DFT results

Q: What does PBEsol give for barium monosilicide (BaSi) [Cmcm, #63]?
A: The ρ is 4.509 g cm⁻³, the average nearest-neighbor distance is 2.921 Å, the a is 4.979 Å, the lattice constant b is 11.96 Å, the c-axis lattice parameter is 4.090 Å and the Si-site bond length averaged over the 2 nearest neighbours is 2.470 Å.
As measured, it has a density of 4.433 g/cm³ (X-ray) and a = 5.028, b = 11.929, c = 4.131 Å (diffraction, on the paper's own axes).

Task: estimate the PBE result for NiCd₄ [I4/mmm, #139].
Answer: DOS within ~0.2 eV of EF 0.484 states/eV per atom